{"compound": "Ag₂CuGeTe₄", "space_group": "I-4", "method": "r²SCAN+rVV10", "cell volume per atom [Å³/atom]": 29}
{"compound": "LaSc(PO₄)₂", "space_group": "P-3m1", "method": "r2SCAN", "cell volume per atom [Å³/atom]": 13}
{"compound": "La₈ZnIn₃", "space_group": "Cmc2₁", "method": "r2SCAN", "cell volume per atom [Å³/atom]": 32}
{"compound": "Ac₂CoSi₃", "space_group": "Fmmm", "method": "r2SCAN", "cell volume per atom [Å³/atom]": 23}
{"compound": "Sc₂Ru₃Sn", "space_group": "Cmmm", "method": "r2SCAN", "cell volume per atom [Å³/atom]": 16}
{"compound": "SrSn₃Te₄", "space_group": "P4/mmm", "method": "r²SCAN+rVV10", "cell volume per atom [Å³/atom]": 33}
{"compound": "Sr₄Ca₃MnO₈", "space_group": "R-3m", "method": "r²SCAN+U", "cell volume per atom [Å³/atom]": 15}
{"compound": "Ca2IrPtGe4", "space_group": "Amm2", "method": "r2SCAN", "cell volume per atom [Å³/atom]": 19}
{"compound": "C₉H₁₂BIO₅", "space_group": "P-1", "method": "r²SCAN+rVV10", "cell volume per atom [Å³/atom]": 10}
{"compound": "SrHfTe₃", "space_group": "C2/m", "method": "r²SCAN+rVV10", "cell volume per atom [Å³/atom]": 36}
{"compound": "Fe₅Co₃", "space_group": "Imm2", "method": "r2SCAN", "cell volume per atom [Å³/atom]": 11}
{"compound": "Ir₂InB₂", "space_group": "I4/mmm", "method": "r2SCAN", "cell volume per atom [Å³/atom]": 13}
{"compound": "VMnFeGa", "space_group": "F-43m", "method": "r2SCAN", "cell volume per atom [Å³/atom]": 13}
{"compound": "MgNbPd₆", "space_group": "P4/mmm", "method": "r2SCAN", "cell volume per atom [Å³/atom]": 15}
{"compound": "Cr4Al11", "space_group": "P-1", "method": "r2SCAN", "cell volume per atom [Å³/atom]": 15}
{"compound": "Ba₂CaAg₂S₄", "space_group": "C2/m", "method": "r²SCAN+rVV10", "cell volume per atom [Å³/atom]": 24}
{"compound": "BaSr₂Re₂O₉", "space_group": "R-3m", "method": "r2SCAN", "cell volume per atom [Å³/atom]": 13}
{"compound": "C₁₁H₁₅N₃O₄S", "space_group": "P-1", "method": "r²SCAN+rVV10", "cell volume per atom [Å³/atom]": 9}
{"compound": "Sr₂YZrAs₄", "space_group": "P2/m", "method": "r²SCAN+rVV10", "cell volume per atom [Å³/atom]": 26}
{"compound": "Ta₃CoAl₂N", "space_group": "Fd-3m", "method": "r2SCAN", "cell volume per atom [Å³/atom]": 14}
{"compound": "Sr₈AgN₂", "space_group": "C2/m", "method": "r²SCAN+rVV10", "cell volume per atom [Å³/atom]": 44}
{"compound": "Ra₂B₂O₅", "space_group": "P-1", "method": "r2SCAN", "cell volume per atom [Å³/atom]": 17}
{"compound": "Pt₃SnSb₅", "space_group": "P2/m", "method": "r2SCAN", "cell volume per atom [Å³/atom]": 24}
{"compound": "SbN₂H₆F₅", "space_group": "Pnma", "method": "r²SCAN+rVV10", "cell volume per atom [Å³/atom]": 9, "lab value": "volume = 9.15 Å³/atom (293 K, diffraction)"}
{"compound": "Ca₂Rh₄GeP₃", "space_group": "P-4m2", "method": "r2SCAN", "cell volume per atom [Å³/atom]": 16}
{"compound": "EuMgZnN2", "space_group": "P3m1", "method": "r2SCAN", "cell volume per atom [Å³/atom]": 13}
{"compound": "Y₃Mg₃Ni₂", "space_group": "C2/m", "method": "r2SCAN", "cell volume per atom [Å³/atom]": 23}
{"compound": "NiPt₆Au", "space_group": "P4/mmm", "method": "r2SCAN", "cell volume per atom [Å³/atom]": 15}
{"compound": "AcPa₉O₂₀", "space_group": "P-1", "method": "r2SCAN", "cell volume per atom [Å³/atom]": 14}
{"compound": "Li₃SrCrN₃", "space_group": "R-3", "method": "r2SCAN", "cell volume per atom [Å³/atom]": 12}
{"compound": "HfRh₆Ga", "space_group": "P4/mmm", "method": "r2SCAN", "cell volume per atom [Å³/atom]": 14}
{"compound": "Sr₃Pd₃Ga", "space_group": "C2/m", "method": "r2SCAN", "cell volume per atom [Å³/atom]": 26}